DFT results

MgPr$_3$ (I4/mmm, tetragonal); r2SCAN; formation energy per atom: -0.03 eV/atom
NaCl-type HfC, spin polarisation off; r2SCAN; mass density: 12.66 g/cc; cohesive energy of the solid: 8.07 eV/atom; electronic density of states at the Fermi level N(E$_F$): 0.115 per eV per atom [measured: HfC (B1, Fm-3m): cohesive energy 1510 kJ/mol; HfC (Fm-3m): density 12.7 g/cm³ (ceramic, 298 K)]
Hf6FeGa2 (P-62m), (10-10) surface, no spin; PBEsol; work function φ: 4.16 eV
Ti$_3$N$_2$ (R-3c, rhombohedral), (01-12) facet; r2SCAN (remark: on (01−12), with the saddle 0.68 eV below the gas); DFT-r2SCAN reaction barrier for H$_2$O dissociation starting from the free molecule and clean surface: 0.00 eV
Si$_2$Se (Pmmn, orthorhombic); r2SCAN; mass density: 3.26 g/cc; decomposition energy (negative if stable): 169 meV/atom; cohesive energy of the solid: 4.05 eV/atom
Mo$_3$C$_2$ (R-3c, rhombohedral); r2SCAN; net magnetic moment μ: 0.00 μB per atom
VBr$_3$ (R-3, rhombohedral); r2SCAN+rVV10; sliding energy barrier: 1.13 meV/Å^2; sliding energy barrier (higher value if there are two interlayer gaps): 1.13 meV/Å^2
Zn$_4$KSb$_3$O$_{12}$ (R3, rhombohedral); r2SCAN; modulus of elasticity in shear: 52 GPa; Young modulus: 138 GPa
Hf3Ti2Sb3 (P63/mcm); r2SCAN, harmonic; minimum optical phonon frequency at q = 0 (r2SCAN, imaginary given as negative): -48 cm^-1; max. phonon frequency at q = 0 (r2SCAN, without NAC): 280 cm^-1; lowest cell-doubling phonon frequency (r2SCAN, negative if imaginary): -62 cm^-1; r²SCAN minimum phonon frequency (negative if imaginary, otherwise set to 0): -62 cm^-1; phonon cutoff frequency from r2SCAN: 280 cm^-1
CoBa$_2$O$_4$ (Pnma, orthorhombic), (001) facet; PET-MAD; adsorption energy of intact H$_2$ from a machine-learned potential, with geometries optimized by the same potential: -0.11 eV
MnIr5 (P2/m); r2SCAN; formation energy E$_f$ of the most favorable swap defect between two different elements: 0.21 eV
Lu$_2$GeO$_5$ (C2/c, monoclinic); r2SCAN+rVV10; net magnetic moment μ: 0.00 μB per atom
CaTiSiO5 (C2/c); r2SCAN; V/N: 11.5 Å³/atom [measured: volume 11.49 Å³/atom (diffraction)]
ordered Ag$_2$Te$_{0.5}$S$_{2.5}$ (P-1, triclinic); HSE06; theoretical energy gap: 1.52 eV
InCdBr$_3$ (Pnma, orthorhombic), (001) facet; the study of adsorption in HSE06+D4 (starting from r2SCAN+rVV10's structures); H adsorption energy (HSE06+D4): 1.49 eV
SrGa2Te4 (Cccm); HSE06; theoretical lowest direct bandgap: 1.30 eV; theoretical E$_{gap}$ with SO coupling: 0.97 eV; mass density: 5.20 g/cc; decomposition energy (negative if stable): -27 meV/atom [measured: SrGa2Te4 (I4/mcm): band gap 0.93 eV (powder, 295 K, diffuse reflectance)]
Sn$_5$Se$_2$I$_6$ (C2/m, monoclinic); r2SCAN+rVV10; V/N: 35.2 Å³/atom
Cs4ZrTe4 (P42/nmc); r2SCAN+rVV10; V/N: 50.8 Å³/atom
TiAlSi (Cmcm), no spin; r2SCAN; mass density: 3.83 g/cc; cohesive energy of the solid: 4.82 eV/atom; electronic density of states at the Fermi level N(E$_F$): 0.366 per eV per atom
U$_3$RbO$_9$ (P6/mmm, hexagonal); HSE06; theoretical energy gap: 0.00 eV
AgCa (Cmcm, orthorhombic); r2SCAN; net magnetic moment μ: 0.00 μB per atom
CrYTeO$_6$ (P-31c, trigonal); HSE06; net magnetic moment μ: 0.00 μB per atom
CuY$_3$SiS$_7$ (P6$_3$, hexagonal); r2SCANh; formation energy per atom: -1.81 eV/atom
Hf3Al3C5 (P63/mmc); r2SCAN+rVV10; modulus of elasticity in shear: 176 GPa; Young modulus: 416 GPa